Experiment gives Pb4Pt (P4/nbm) at ambient pressure a volume of 26.55 Å³/atom (diffraction). EAM (force field) predicts that tetragonal Pb4Pt in P4/nbm (pressurized to 6 GPa) has a volume per atom of 26.0 Å³ per atom.